DFT results

Calculations on CoNaOTe in R3m, no. 160 with SevenNet-l3i5 (machine-learned potential) yield an elastic constant C44 of 17.48 GPa, a Poisson's ratio (Hill average) of 0.388, a longitudinal speed of sound in a polycrystal of 3.558 km/s, a transverse speed of sound in a polycrystal of 1.524 km/s and an elastic Debye temperature of 199.0 K.
With HSE06, we obtain for the (11-20) surface of SnSi3 in R3m (6.1 Å film, hydrogen-capped) an ionization potential of 5.25 eV.
Calculations on ordered Cs0.5Rb0.5TlBi2O4 in C2, no. 5 with LDA (remark: doubtful: it relaxed to a cell whose proportions differ from the given one's by over 8%) yield a formation energy of -1.17 eV per atom.
Calculations on a (010) slab of SnSi2Ge3 in Imm2, no. 44 (H-capped slab of thickness 6.1 Å) with PBEsol yield an electron affinity of 3.37 eV.
Calculations on an atomically thin sheet of alpha-germanium(II) selenide in Pnma, no. 62 (1-layer slab) with rev-vdW-DF2 (remark: doubtful) yield a cleavage energy of 0.47 J/m².
Calculations on an atomically thin sheet of hafnium titanium tin sulfide Hf2TiSnS8 in Cm, no. 8 (1-layer slab) with PBE+D3(BJ) yield a cleavage energy of 0.39 J/m².
With r2SCAN, we obtain for a (110) slab of L10 PtCo in P4/mmm, no. 123 (3.8 Å thin film) a work function of 5.16 eV.
Calculations on a (110) slab of Mn-Fe-Ni compound MnFeNi2 in P4/mmm, no. 123 (5.6 Å thin film) with PBEsol yield a net magnetic moment of 2.02 μB per atom.
Calculations on Si substituting for Se in Se in P3121 (1 in 27) with PBEsol+D3(BJ) (remark: doubtful: it includes the strain energy of another functional's geometry) yield a substitution energy of 0.06 eV.
Calculations on a (110) slab of Fe-Co-Ni compound Fe2CoNi2 in I4mm, no. 107 (5.2 Å thin film) with PBEsol yield a mean distance to the nearest neighbour of 2.425 Å, a distance between the film's outermost nuclei of 3.478 Å and a shortest distance between two atoms of 2.391 Å.
With revTPSS, we obtain for the (110) surface of BaSrF2Cl2 in Imma (8.6 Å film) a calculated smallest direct gap of 5.452 eV.
With PBEsol, we obtain for a neutral Zr interstitial in Hf2Zr3Pb in P-6m2 (24-atom cell) a largest shift of a host atom of 1.751 Å.
Calculations on the Ge_P defect (site 4 of 5) in Ga4In2P5As in Pm, no. 6 (doped with 20% germanium) with PBEsol yield a lattice constant a of 7.006 Å, a lattice constant b of 3.927 Å, a lattice constant c of 9.889 Å, a mean distance from the doped site to its 4 nearest neighbours of 2.475 Å and a change in volume per atom of 2.192 %.
Calculations on the (111) surface of L12 Pt3Ni in Pm-3m (4.5 Å film) with PBE (remark: not the ground state) yield a surface energy of 1.63 J/m².
Calculations on Al3Ga3Sb5P in Cm, no. 8 with PBE+D3(BJ) yield a hole mass (harmonic mean over directions) of 0.118 m_e.
Calculations on the Ag-Al compound AgAl in P-6m2, no. 187 with PBE+D3(BJ) yield a density of states within about 0.2 eV of the Fermi level of 0.258 states/eV per atom and a mean Fermi velocity of 9.949 10⁵ m/s.
Calculations on the Sn_In defect (site 2 of 3) in a sheet of ordered Al0.25In0.75Se (substitution level 1/9) with r2SCAN yield a net spin moment of the cell of 1 μB and a largest spin moment on one atom of 0.113 μB.
Calculations on the Se_Sb defect in In3P2Sb in P3m1, no. 156 (substitution level 1/4) with PBE yield a substitution energy of -0.70 eV.
Calculations on a (11-20) slab of ordered Zn0.5Hg0.5S0.5Se0.5 in R3m, no. 160 (6.1 Å thin film) with PBEsol yield a surface energy of 0.34 J/m².
With HSE06@PBE, we obtain for a neutral Al-on-Ga antisite (site 1 of 2) in GaAl2N3 in Cm (36-atom cell) a calculated widest gap near the Fermi level of 4.570 eV and a calculated gap between filled and empty levels of 4.570 eV. When GaAl2N3 (alloy, P63mc) is measured, the band gap is 4.87 eV (film, optical transmittance and reflectance).
Calculations on the Te_Ag^{0} defect in potassium silver telluride KAgTe in P4/nmm, no. 129 (24-atom supercell, referenced to the pure elements) with LDA (remark: doubtful: it includes the strain energy of another functional's geometry) yield a formation energy of 1.40 eV.
Calculations on the (010) surface of Ti3NbCN3 in Cm (7.5 Å film) with r2SCAN (remark: doubtful: it includes the strain energy of another functional's geometry) yield a surface energy of 3.06 J/m².
With SevenNet-0 (machine-learned potential), we obtain for the (001) surface of rock-salt TiN in Fm-3m (18.9 Å film) a surface energy of 1.43 J/m².
With r2SCAN, we obtain for AlIn2P2Sb in I-4m2, no. 119 a calculated widest gap near the Fermi level of 0.796 eV and a calculated gap between filled and empty levels of 0.796 eV.
With r2SCAN+rVV10, we obtain for the lanthanum iron silicide LaFeSi in P4/nmm, no. 129 a density of states within about 0.2 eV of the Fermi level of 0.890 states/eV per atom.
Calculations on an atomically thin sheet of GeSb2STe3 in R3m, no. 160 (layer count 2) with LDA (remark: doubtful) yield an ionization potential of 4.86 eV.
Calculations on Al6As4SbP in C222, no. 21 with PBEsol+D3(BJ) (remark: doubtful: it includes the strain energy of another functional's geometry) yield a formation energy of -0.31 eV per atom.
With MACE-MPA-0 (machine-learned potential), we obtain for Ni2Cu3 in C2/m a formation energy of 0.02 eV per atom.
With PBEsol, we obtain for a (10-10) slab of Ni-Pt compound NiPt in R-3m, no. 166 (5.4 Å thin film) a net magnetic moment of 0.60 μB per atom.
Calculations on a neutral Sn vacancy in SnGeO4 in Cmmm (24-atom cell) with PBE (remark: doubtful) yield a net spin moment of the cell of 3.969 μB.
With PBE, we obtain for the V_Sb^{0} defect in BaHfSbBi in R3m, no. 160 (28 atoms per supercell) a density of states within about 0.4 eV of the Fermi level of 0.406 states/eV per atom.
With r2SCAN, we obtain for a (100) slab of platinum nickel silicide PtNiSi2 in Pmn21, no. 31 (3.5 Å thin film) (remark: doubtful: it includes the strain energy of another functional's geometry) a surface energy of 1.66 J/m².